{"formula": "LiSr2AgO4", "sg": "P4/mmm", "case": "uniaxial [001] strain of +3%", "xc": "HSE06 hybrid DFT", "lattice parameter a [Å]": 5.684, "lattice parameter c [Å]": 3.502, "density [g/cm^3]": 5.196, "mean nearest-neighbour distance [Å]": 2.163, "shortest Li–neighbor distance in the first coordination shell [Å]": 2.032, "maximum distance from Li to its first-shell neighbors [Å]": 2.032}
{"formula": "LaY2LuO6", "sg": "P3m1", "xc": "r2SCAN meta-GGA", "lattice parameter a [Å]": 3.710, "lattice parameter c [Å]": 11.78, "density [g/cm^3]": 6.953, "mean nearest-neighbour distance [Å]": 2.299}
{"formula": "hexagonal ZrO", "sg": "P-62m", "case": "-0.8% uniaxial strain along [1-100]", "xc": "r2SCAN meta-GGA", "lattice parameter a [Å]": 5.255, "lattice parameter c [Å]": 3.201, "density [g/cm^3]": 6.946, "mean nearest-neighbour distance [Å]": 2.179, "shortest O–neighbor distance in the first coordination shell [Å]": 2.138, "maximum distance from O to its first-shell neighbors [Å]": 2.265}
{"formula": "RuGe2", "sg": "C2/m", "case": "uniaxial [100] strain of +1%", "xc": "r2SCAN meta-GGA", "lattice parameter a [Å]": 9.089, "unit cell dimension b [Å]": 3.083, "lattice parameter c [Å]": 7.687, "density [g/cm^3]": 8.716, "mean nearest-neighbour distance [Å]": 2.498, "shortest Ge–neighbor distance in the first coordination shell [Å]": 2.425}
{"formula": "Pb4STe3", "sg": "C2/m", "case": "uniaxial [010] strain of +1.5%", "xc": "r2SCAN meta-GGA", "lattice parameter a [Å]": 14.88, "unit cell dimension b [Å]": 4.590, "lattice parameter c [Å]": 7.791, "density [g/cm^3]": 7.871, "mean nearest-neighbour distance [Å]": 3.125, "shortest Pb–neighbor distance in the first coordination shell [Å]": 3.041}
{"formula": "HfZr5Rh4Cu2", "sg": "I4mm", "xc": "r2SCAN meta-GGA", "lattice parameter a [Å]": 4.666, "lattice parameter c [Å]": 19.23, "density [g/cm^3]": 9.308, "mean nearest-neighbour distance [Å]": 2.811, "shortest Cu–neighbor distance in the first coordination shell [Å]": 2.784, "maximum distance from Cu to its first-shell neighbors [Å]": 3.299}
{"formula": "LiC2HO2", "sg": "P-1", "case": "uniaxial [100] strain of +1.5%", "xc": "r2SCAN meta-GGA", "lattice parameter a [Å]": 3.374, "unit cell dimension b [Å]": 4.924, "lattice parameter c [Å]": 7.413, "density [g/cm^3]": 1.806, "mean nearest-neighbour distance [Å]": 1.315, "shortest Li–neighbor distance in the first coordination shell [Å]": 1.933, "measured": "LiC2HO2 (P-1): a = 3.339, b = 4.93, c = 7.474 Å (120 K, X-ray diffraction, on the paper's own axes)"}
{"formula": "Nb2MoCu", "sg": "P4/mmm", "xc": "r2SCAN meta-GGA", "lattice parameter a [Å]": 3.257, "lattice parameter c [Å]": 5.985, "density [g/cm^3]": 9.032, "mean nearest-neighbour distance [Å]": 2.743}